DFT results

- SrAlSiH (space group P3m1), -2.25% biaxial strain in the (0001) plane: DFT-r2SCAN calculated lowest direct band-gap energy E_dir 1.638 eV
- marcasite-type RuP2 (space group Pnnm): DFT-PBEsol volume per atom 14.3 Å3/atom [expt.: volume 14.42 Å³/atom (diffraction)]
- WMoC (space group P3m1): DFT-r2SCAN electronic density of states near the Fermi level (within about 0.2 eV) 0.453 states/eV per atom, mean Fermi velocity ⟨v_F⟩ 6.764 10⁵ m/s, G_VRH 162.4 GPa, Young's modulus (Voigt–Reuss–Hill average) 414.6 GPa, elastic stiffness constant C11 524.6 GPa, elastic stiffness constant C12 151.1 GPa
- LaAg (space group Pm-3m), on the lattice of LaZn: DFT-PBEsol electronic density of states near the Fermi level (within about 0.2 eV) 1.045 states/eV per atom, mean Fermi velocity ⟨v_F⟩ 4.892 10⁵ m/s
- Al4PAs3 (space group R3m): DFT-PBEsol bulk modulus B_0 76 GPa
- AlB2-type HfB2, -2.4% uniaxial strain along [0001]: DFT-PBE volume per atom 9.8 Å3/atom [expt.: unstrained HfB2 (P6/mmm): volume 9.90 Å³/atom (diffraction)]
- TiSiC2 (space group P3m1), +1% uniaxial strain along [0001]: DFT (LDA) volume per atom 11.3 Å3/atom
- LaRh2B2C (space group I4/mmm), on the lattice of LaNi2B2C: DFT-r2SCAN avg. NN distance r_NN 1.884 Å, ⟨d_NN⟩ (Rh site, 4-fold coordination) 2.131 Å
- BaO (space group Fm-3m), on the lattice of SrO: DFT-PBE CBM effective mass 0.45 m_0 [expt.: unstrained BaO (phase not stated): electron mass 0.86 m_e (500 to 700 K, polaron, Hall mobility)]
- ScInN2 (space group P4/mmm), +2.4% shear strain between [001] and [110]: DFT-PBEsol avg. NN distance r_NN 2.272 Å, shortest In nearest-neighbour distance 2.272 Å, distance from In to its farthest first-shell neighbor 2.300 Å
- B2 MoW (space group Pm-3m): EAM (force field) mixing enthalpy (reference states: Mo and W, both in space group Im-3m) 12.64 meV/atom
- stishovite (SiO2) (space group P4_2/mnm): DFT-PBEsol elastic stiffness constant C33 715.5 GPa, elastic stiffness constant C44 239.4 GPa, highest Γ-point phonon frequency of the simulation cell 926.4 cm^-1, Poisson's ratio (Voigt–Reuss–Hill average) 0.210, polycrystalline longitudinal elastic wave velocity v_l 11.63 km/s, S-wave velocity of the polycrystalline material 7.043 km/s [expt.: C33 776 GPa (stishovite (rutile structure), 298 K), C44 258 GPa (single crystal, Brillouin scattering), Poisson's ratio 0.217 (single crystal, Hill average of measured single-crystal constants), longitudinal speed of sound 11.771 km/s (stishovite, single crystal, 298 K, Hill average from single-crystal constants, Brillouin scattering), transverse speed of sound 7.405 km/s (stishovite, single crystal, 298 K, Hill average from single-crystal constants, Brillouin scattering)]
- MgPbSnSe3 (space group P3m1): BLYP directionally averaged hole effective mass (harmonic mean) 0.199 m_0
- AlB2-type ScB2, at 1.5 GPa: DFT-r2SCAN intrinsic resistivity at 300 K 8.5 micro-ohm cm [expt.: ScB2 (P6/mmm) at ambient pressure: resistivity 55 μΩ cm]
- GaBNP (space group P3m1), -3% biaxial strain in the (0001) plane: DFT-r2SCAN directionally averaged hole effective mass (harmonic mean) 0.385 m_0, E_strain 31.44 meV/atom, ⟨σ_∥⟩ (tension positive) -14.84 GPa
- BaAlSi (space group P-6m2): DFT-r2SCAN intrinsic resistivity at 300 K 76.7 micro-ohm cm
- GaInN2 (space group P-4m2): DFT-PBEsol lowest optical phonon frequency at Γ (imaginary shown as negative) 146.0 cm^-1, orientation-averaged phonon thermal conductivity at 300 K 94.04 W/(m·K), lattice thermal conductivity perpendicular to the c axis at 300 K 102.5 W/(m·K), lattice thermal conductivity parallel to c (300 K) 77.13 W/(m·K), average κ_L at 300 K (isotopically pure) 100.9 W/(m·K)
- antifluorite K2Te, +2% uniaxial strain along [001]: DFT-PBEsol volume per atom 44.1 Å3/atom [expt.: unstrained K2Te (Fm-3m): volume 45.15 Å³/atom (diffraction)]
- Ag2InAu (space group P4/mmm): DFT-PBE calculated band gap 0.00 eV
- BN (space group F-43m): PW91 directionally averaged hole effective mass (harmonic mean) 0.525 m_0
- SnGe (space group Pmma): GFN1-xTB (tight binding) volume per atom 28.3 Å3/atom
- rock-salt TaC (space group Fm-3m), at 8 GPa: DFT-PBEsol (remark: without LO-TO splitting) ω_max(Γ) 587 cm^-1
- rhombohedral Al4C3: DFT-PBEsol elastic stiffness constant C33 374.6 GPa, elastic stiffness constant C44 105.0 GPa, Poisson's ratio (Voigt–Reuss–Hill average) 0.218, polycrystalline longitudinal elastic wave velocity v_l 10.35 km/s, S-wave velocity of the polycrystalline material 6.215 km/s, Debye temperature (elastic) 907.2 K
- HfPtSi (space group F-43m), -1.2% biaxial strain in the (001) plane: DFT-PBEsol density 12.24 g/cc, avg. NN distance r_NN 2.607 Å, shortest Hf nearest-neighbour distance 2.607 Å, distance from Hf to its farthest first-shell neighbor 2.607 Å, lattice strain perpendicular to the (001) planes 1.403 %
- BeCdSSe (space group P3m1), -2.4% biaxial strain in the (0001) plane: DFT-PBEsol lattice strain perpendicular to the (0001) planes 1.281 %
- cubic perovskite BaRuO3: DFT-r2SCAN spin polarization P close to the Fermi level -52.32 %
- AlB2-type YB2: DFT-PBEsol elastic stiffness constant C33 349.6 GPa, elastic stiffness constant C44 172.2 GPa, orientationally averaged unscreened plasma frequency 5.279 eV, basal-plane Drude plasma energy ħω_p 5.503 eV, ħω_p,c 4.798 eV, directionally averaged resistivity–mean free path product 11.19 10⁻¹⁶ Ω m²
- hexagonal La2O3, at 2 GPa: PET-OMAD-S (machine-learned potential) (remark: doubtful: it relaxed to a cell whose proportions differ from the given one's by over 8%) lowest optical phonon frequency at Γ (imaginary shown as negative) 99.55 cm^-1
- Cd2SSe (space group P-4m2): PBEsol on HSE06 bands + SOC mean mobility of electrons over crystal directions at 300 K 538.9 cm2/V·s, basal-plane electron mobility at 300 K 544.0 cm2/V·s, electron mobility along the c axis at 300 K 528.7 cm2/V·s, mean μ_e in the strained plane at 300 K 544.0 cm2/V·s, electron mobility μ_⊥ (perpendicular to the strained plane, T = 300 K) 528.7 cm2/V·s, Tr(μ_h)/3 at T = 300 K 42.91 cm2/V·s
- BeZnSe2 (space group R3m): PBEsol on HSE06 bands + SOC mean mobility of electrons over crystal directions at 300 K 175.7 cm2/V·s, basal-plane electron mobility at 300 K 162.0 cm2/V·s, electron mobility along the c axis at 300 K 203.2 cm2/V·s, mean μ_e in the strained plane at 300 K 162.0 cm2/V·s, electron mobility μ_⊥ (perpendicular to the strained plane, T = 300 K) 203.2 cm2/V·s, Tr(μ_h)/3 at T = 300 K 144.5 cm2/V·s
- RbBr (space group Fm-3m), on the lattice of KBr: DFT-PBEsol avg. NN distance r_NN 3.264 Å, ⟨d_NN⟩ (Rb site, 6-fold coordination) 3.264 Å
- HfZrTi2N4 (space group P4mm): SevenNet-0 (machine-learned potential) G_VRH 118.1 GPa, Young's modulus (Voigt–Reuss–Hill average) 313.2 GPa, elastic stiffness constant C11 464.9 GPa, elastic stiffness constant C12 284.0 GPa, elastic stiffness constant C13 195.6 GPa, elastic stiffness constant C33 436.8 GPa